Calculated properties

According to the Boltzmann equation for a metal (on r2SCAN's electron-phonon coupling, with PBEsol's spin-orbit correction), Y<sub>6</sub>Mg<sub>5</sub>Sn (Cmmm) has an electronic mean free path ℓ at T = 300 K from r²SCAN, with any spin–orbit coupling correction included of 4.0 nm, an intrinsic (phonon-limited) resistivity ρ at 300 K of 58.10 μΩ-cm, an electrical resistivity of a square nanowire 8 nm wide at 300 K (r2SCAN, with any SOC correction) of 61.0 μΩ-cm, a Drude relaxation time at 300 K (r2SCAN, with any spin-orbit correction) of 11.6 fs, a maximum-to-minimum directional resistivity ratio from r2SCAN with any spin-orbit coupling correction of 1.71 and a r2SCAN electron-phonon resistivity at 300 K in the lowest-resistivity direction, including any SOC correction of 45.27 μΩ-cm.
According to r²SCAN, Ge<sub>3</sub>Si<sub>13</sub> (P1) has a r²SCAN fraction of the positive part of CTE(300 K) compensated by modes with γ<sub>i</sub> < 0 of 14 % and a mean linear thermal expansion coefficient at 300 K within the full quasi-harmonic approximation (r2SCAN) of 3.6 ppm/°C.
According to r2SCAN+rVV10, from the optical spectrum, orthorhombic CuS has a Drude plasma frequency of 3.46 eV. Experimentally, CuS (P63/mmc) has a plasma energy of 4.5 eV (nanostructure, Drude fit).
At the r2SCAN+rVV10 level, BaCuBi (P6<sub>3</sub>/mmc) shows a compression modulus of 45 GPa.
At the r²SCAN level, MgAg<sub>6</sub>Cd (Pmm2) shows an enthalpy of formation of -0.1 eV/atom.
At the r²SCAN level, Y<sub>4</sub>N<sub>2</sub>S<sub>3</sub> (C2/m) shows a compression modulus of 85 GPa.
According to r²SCAN, the Ti<sub>5</sub>InSb<sub>2</sub> (101) surface (I4/mcm) has a γ<sub>surf</sub> of 1.4 J m-2.
According to r²SCAN, VSCl (Pmmn) (remark: the magnetic order is undecided) has a total magnetic moment per atom of 0.7 μB per atom.
At the PBE0 level, cubic SrZrO<sub>3</sub> (Pm-3m) shows a calculated smallest direct band-gap energy E<sub>g</sub>,dir of 6.02 eV, a mass per unit volume of 5.32 g/cm^3 and a formation energy ΔE<sub>cp</sub> relative to the most competing phases of 48 meV/atom. Experimentally, it has a density of 5.48 g/cm³ (cubic perovskite, pycnometry).
At the HSE06 level, K<sub>3</sub>AuSn<sub>4</sub> (Pmmn) shows a calculated smallest direct band-gap energy E<sub>g</sub>,dir of 0.73 eV.
At the r²SCAN level, Al<sub>6</sub>IrO<sub>12</sub> (R-3) shows a compression modulus of 240 GPa.
At the r²SCAN level, the Sc<sub>4</sub>Sb<sub>3</sub>Te (010) surface (Cmmm) shows a γ<sub>surf</sub> of 0.5 J m-2.
At the r2SCAN, from the optical spectrum level, YGe<sub>2</sub> (Cmmm) shows a Drude plasma frequency of 3.67 eV.
According to r2SCAN, harmonic, Ti<sub>2</sub>Al<sub>4</sub>C<sub>5</sub> (R-3m) has a lowest zone-center optical phonon frequency from r2SCAN (imaginary modes shown as negative) of 124 1/cm, a maximum Γ-point phonon frequency ω<sub>max</sub> (r²SCAN, no non-analytic term correction) of 818 1/cm, a r2SCAN minimum phonon frequency ω<sub>min</sub> over cell-doubling modes (< 0 if imaginary) of 66 1/cm, a most negative vibrational frequency with the r2SCAN meta-GGA (0 if all frequencies are real) of 0 1/cm, a maximum phonon frequency (r2SCAN) of 881 1/cm and a mean vibrational frequency from the r²SCAN functional of 455 1/cm.
At the r2SCAN+rVV10 level, the (100) surface of Na3SbS3 (P213) shows a valence band maximum below the vacuum level of 5.0 eV.
At the r2SCAN+rVV10 level, CuPt-ordered Ga2AsP (R3m) shows a lattice thermal conductivity along the most conductive direction at 300 K (BTE, r2SCAN) of 44.26 W/m·K.